Calculations on the (0001) surface of CaSnTe2 (R-3m) with r2SCAN+rVV10 yield an E_surf of 0.41 J/m2.
With DFT (r2SCAN), we obtain for GaPaSe4 (I41/a) a cell volume per atom of 24.6 Å3/atom.
With DFT (r2SCAN), we obtain for the (103) surface of CaCoNiSi2 (I-4m2) an E_surf of 1.36 J/m2.
With a fit to the RPA's screening (on r2SCAN's bands), we obtain for TlGa12As13 (R3) a range-separation parameter of 1.18 Å⁻¹.
With hybrid DFT (HSE06), we obtain for wolframite-type scandium tantalate a calculated band-gap energy of 5.83 eV.
With DFT (r2SCAN), we obtain for TiTaN3 (R3c) a formation energy per atom of -1.34 eV/atom.
With the study of a defect (r2SCAN+rVV10, against HSE06's band edges), we obtain for H_i in Zn3BeTe4 (I-42m) a formation energy of the defect with the Fermi level at mid-gap, under growth conditions that favour it of 1.69 eV.
Calculations on Pb3CdRu4O14 (R-3m) with DFT (r2SCAN) yield a calculated band-gap energy of 0.00 eV.
Calculations on the (100) surface of Ba6Ti4Nb4O19 (Fmm2) with DFT (r2SCAN) yield an E_surf of 0.46 J/m2.
With DFT (r2SCAN), we obtain for the (10-2) surface plane of Pt2Zn (P2/m) an E_surf of 1.59 J/m2.
Calculations on ZnGa2SiN4 (Pmn21) with hybrid DFT (HSE06) yield a calculated smallest valence-to-conduction band separation at the same k-point of 4.20 eV, a calculated fundamental gap including spin–orbit effects of 4.14 eV, a volumetric mass density of 5.54 g/cm3 and an energy above the lowest-energy combination of other phases of 1 meV per atom.
With DFT (r2SCAN), we obtain for C-type dysprosia a cell volume per atom of 14.9 Å3/atom. Experimentally, it has a volume of 15.01 Å³/atom (diffraction).